Computed values

At the PBEsol level, Ga₇P₅Sb₂ in R3m shows a compression modulus of 70 GPa.
According to r2SCAN, Cu₃VS₃Se in R3m has an a of 7.748 Å, a cell parameter along the c axis of 9.222 Å, a ρ_calc of 4.330 g/cc and an average distance from each atom to its closest neighbor of 2.248 Å.
According to r2SCAN, In5Ga2Sb3As4 in R3m has a V/N of 29.6 Å3/atom.
At the PBEsol level, HfInZn intermetallic in P4/nmm shows a density of states N(E) averaged over approximately E_F ± 0.2 eV of 0.563 states/eV per atom, an orientationally averaged unscreened plasma frequency of 4.372 eV, an ab-plane unscreened plasma frequency of 4.639 eV, a Drude plasma frequency for light polarized along c of 3.782 eV, a ρ_0λ averaged over transport directions of 14.80 10⁻¹⁶ Ω m² and a resistivity–mean free path product in the basal plane of 13.48 10⁻¹⁶ Ω m².
At the SevenNet-l3i5 (machine-learned potential) level, Ni₂AuIn intermetallic in P4/mmm (remark: without LO-TO splitting) shows a highest optical phonon frequency at Γ of 210 cm⁻¹.
At the r2SCAN level, rubidium potassium silver oxide (RbK₂AgO₂) in I4/mmm shows a formation energy from the elements of -1.06 eV atom⁻¹.
According to r2SCAN, SrCaPt₂Ga intermetallic in Imm2 has a lowest Γ-point phonon frequency excluding acoustic modes (imaginary reported as negative) of 83.25 cm⁻¹.
At the PBEsol level, yttrium zinc silicide (Y₂ZnSi) in Amm2 shows a compression modulus of 78 GPa.
At the HSE06 level, L12 Pd₃Sn (under biaxial strain of -0.75% in the (111) plane) shows a V/N of 15.9 Å3/atom. In experiments on unstrained Pd3Sn (Pm-3m), the volume is 15.71 Å³/atom (diffraction).
According to r2SCAN, ordered Co₂Hf₀.₅Zr₀.₅Ge₂ in Cmmm has a V/N of 14.3 Å3/atom.
According to HSE06, IrSbP in P21/c (-1.5% biaxial strain in the (001) plane) has a calculated lowest direct bandgap of 1.514 eV.
According to r2SCAN, ZnIn₄N₄S in R3m (under biaxial strain of +2% in the (0001) plane) has a perpendicular strain ε_⊥ along the (0001) normal of -1.281 %.
At the MACE-MPA-0+D3(BJ) (machine-learned potential) level, SrPbSO₆ in P312 (remark: without LO-TO splitting) shows a highest optical phonon frequency at Γ of 657 cm⁻¹.
At the SevenNet-0 (machine-learned potential) level, Sr3AlO in Pm-3m shows a compression modulus of 39 GPa.
According to r2SCAN, lanthanum silver zinc antimonide (LaAgZnSb₂) in P3m1 has a V/N of 27.2 Å3/atom.
At the r2SCAN level, Cs₂Au₂HfSe₃S in P1 shows a formation energy from the elements of -1.10 eV atom⁻¹.